DFT results

2H-PbI2 (P-3m1) by HSE06 => computed least direct gap 2.93 eV [observed: band gap 2.52 eV (bulk crystal)]
rhombohedral CrNaSe2 (No. 166) by r²SCAN (remark: the magnetic order is undecided) => largest atomic moment 2.97 μB, magnetisation 0.42 T, lead of parallel spins over the best other order 0.0 meV per magnetic atom [observed: ordered moment 2.3 μB (for Cr, neutron diffraction), saturation moment per atom 0.75 μB (single crystal, in a saturating field, 2 K, SQUID magnetometry)]
monoclinic Ni3ZrGe2 (No. 12) by r²SCAN => energy of formation -0.55 eV per atom
hexagonal OsTc3Y2 (No. 194) by r²SCAN => density 10.09 g/cm³, energy above competing phases -22 meV/atom, cohesive energy 6.09 eV/atom, states at Fermi level 1.04 per eV per atom
monoclinic GaY3Te2 (No. 12), temperature: 300 by Boltzmann equation in the hybrid HSE06 (remark: without scattering by electrons; metallic, and in good metals electrons carry most of the heat; the lattice part leaves out scattering by electrons, so may be too high) => mean lattice thermal conductivity at 300 K by the Boltzmann equation in HSE06 8.83 W/(m K), lattice thermal conductivity in HSE06 at 300 K in the worst direction 8.21 W/(m K), ratio of the lattice thermal conductivity in HSE06 at 300 K in the best direction to that in the worst 1.14
Sn3Se2S2 (C2/m) by optB86b-vdW => energy of formation -0.42 eV per atom
hexagonal Mn2Sr2Sb2O (No. 194) by HSE06, on the structure from r²SCAN+rVV10 => electronic permittivity 8.53
rhombohedral SnLa2Se (No. 166), temperature: 300 by Boltzmann equation in r²SCAN => mean width of the phonons, as a share of their frequency, at 300 K by the Boltzmann equation in r2SCAN 0.73 %, share of the lattice thermal conductivity that is tunnelling between modes at 300 K by the Boltzmann equation in r2SCAN 0.94 %
hexagonal Zn5Ca (No. 191) by r²SCAN => bulk modulus 73 GPa
monoclinic Ga2AgNaO4 (No. 7) by HSE06 => net moment 0.00 μB per atom
monoclinic ZrCe4Ba5O15 (No. 12) by strained cells' levels (r²SCAN, without spin-orbit coupling) => holes' deformation potential 0.6 eV
monoclinic ordered SiSe0.5S0.5 (No. 11) by r²SCAN+rVV10 => shear modulus 28 GPa, Young's modulus 68 GPa